DFT results

BLYP run on Cr3Si [Pm-3n] finished: net magnetic moment μ = 0.0 μB per atom
B3LYP run on ottemannite tin sesquisulfide (remark: it relaxed far from the starting structure) finished: theoretical VBM–CBM gap = 2.2 eV; vs observed: band gap = 1.14 eV (powder, optical measurement)